- PbF2 (space group P41212): PBEsol volume 17.8 Å³/atom; vs lab value: PbF2 (Fm-3m): volume 17.46 Å³/atom (diffraction)